DFT results

1. Cu$_3$MgSe$_3$ in R-3: the learned potential PET-MAD, at its own relaxed structure and not DFT's volume in a learned potential, at its own relaxed structure 18.60 Å³ per atom, formation energy in a learned potential, at its own relaxed structures -0.496 eV per atom, energy above rivals in a learned potential, at its own relaxed structures 63 meV per atom
2. MnInBi in P4/nmm: the learned potential PET-OMATPES, at its own relaxed structure and not DFT's volume in a learned potential, at its own relaxed structure 25.96 Å³ per atom, formation energy in a learned potential, at its own relaxed structures -0.010 eV per atom, energy above rivals in a learned potential, at its own relaxed structures 103 meV per atom
3. Sn$_2$BF$_7$ in P2$_1$/m: the learned potential PET-MAD, at its own relaxed structure and not DFT's volume in a learned potential, at its own relaxed structure 15.09 Å³ per atom, formation energy in a learned potential, at its own relaxed structures -2.709 eV per atom, energy above rivals in a learned potential, at its own relaxed structures -10 meV per atom; vs expt.: Sn2BF7 (P21/c): volume = 16.80 Å³/atom (diffraction)
4. Cd$_3$GeO$_5$ in R-3: the learned potential PET-MAD, at its own relaxed structure and not DFT's volume in a learned potential, at its own relaxed structure 16.81 Å³ per atom, formation energy in a learned potential, at its own relaxed structures -1.330 eV per atom, energy above rivals in a learned potential, at its own relaxed structures 176 meV per atom
5. MnFeSiO$_5$ in C2/c: the learned potential PET-OMATPES, at its own relaxed structure and not DFT's volume in a learned potential, at its own relaxed structure 11.15 Å³ per atom, formation energy in a learned potential, at its own relaxed structures -2.218 eV per atom, energy above rivals in a learned potential, at its own relaxed structures 40 meV per atom
6. Ca2Lu3As3 in P63/mcm: the learned potential PET-MAD, at its own relaxed structure and not DFT's volume in a learned potential, at its own relaxed structure 23.27 Å³ per atom, formation energy in a learned potential, at its own relaxed structures -1.159 eV per atom, energy above rivals in a learned potential, at its own relaxed structures 134 meV per atom
7. NaCu$_6$SiAs$_2$ in Cm: the learned potential PET-MAD, at its own relaxed structure and not DFT's volume in a learned potential, at its own relaxed structure 16.74 Å³ per atom, formation energy in a learned potential, at its own relaxed structures -0.040 eV per atom, energy above rivals in a learned potential, at its own relaxed structures 136 meV per atom
8. Ba$_3$CrTaO$_7$ in I4mm: the learned potential PET-OMATPES, at its own relaxed structure and not DFT's volume in a learned potential, at its own relaxed structure 14.70 Å³ per atom, formation energy in a learned potential, at its own relaxed structures -3.075 eV per atom, energy above rivals in a learned potential, at its own relaxed structures 21 meV per atom
9. La$_3$Pt$_4$In$_4$ in Pbam: the learned potential PET-MAD, at its own relaxed structure and not DFT's volume in a learned potential, at its own relaxed structure 24.49 Å³ per atom, formation energy in a learned potential, at its own relaxed structures -0.957 eV per atom, energy above rivals in a learned potential, at its own relaxed structures 71 meV per atom
10. BaFeTe$_2$O$_6$ in R-3: the learned potential PET-OMATPES, at its own relaxed structure and not DFT's volume in a learned potential, at its own relaxed structure 16.38 Å³ per atom, formation energy in a learned potential, at its own relaxed structures -1.397 eV per atom, energy above rivals in a learned potential, at its own relaxed structures 313 meV per atom
11. Li$_2$CaAg$_2$ in I4/mmm: the learned potential PET-MAD, at its own relaxed structure and not DFT's volume in a learned potential, at its own relaxed structure 20.76 Å³ per atom, formation energy in a learned potential, at its own relaxed structures -0.136 eV per atom, energy above rivals in a learned potential, at its own relaxed structures 76 meV per atom
12. Th$_5$Al$_3$ in P6$_3$/mcm: the learned potential PET-MAD, at its own relaxed structure and not DFT's volume in a learned potential, at its own relaxed structure 28.74 Å³ per atom, formation energy in a learned potential, at its own relaxed structures -0.261 eV per atom, energy above rivals in a learned potential, at its own relaxed structures 81 meV per atom